[HSE] Li1 Mg1 O4 Sb1 (P4122, No. 91): computed smallest direct band-gap energy E_g,dir = 4.60 eV
[r²SCAN] As48 Ge1 La4 Rh4 Ru11 (R-3, No. 148): mass per unit volume = 7.56 g/cc, energy relative to competing phases = 37 meV per atom, atomisation energy per atom = 4.20 eV/atom, DOS(E_F) = 0.06 per eV per atom
[r²SCAN] Be3 Te4 Zn1 (I-42m, No. 121): K_0 = 57 GPa
[r2SCAN+D4] ScBr2 (P63/mmc), (0001) surface: surface formation energy = 0.10 J/m²
[r2SCAN+rVV10] Nb1 Te2 Zr2 (I4/mmm, No. 139): net spin moment = 0.00 μ_B/atom
[r2SCAN+U] Cr2 Ni1 O4 (Imma, No. 74): average volume per atom = 10.3 Å³ per atom; vs experimental value: Cr2 Ni1 O4 (I41/amd): volume = 10.07 Å³/atom (diffraction)
[r2SCAN+rVV10] Al1 La1 Mn1 O6 Sr1 (P63/mmc, No. 194): computed E_gap = 2.42 eV
[r2SCAN+D4] As3 Se4(10-1) surface (C2/m, No. 12): surface formation energy = 0.28 J/m²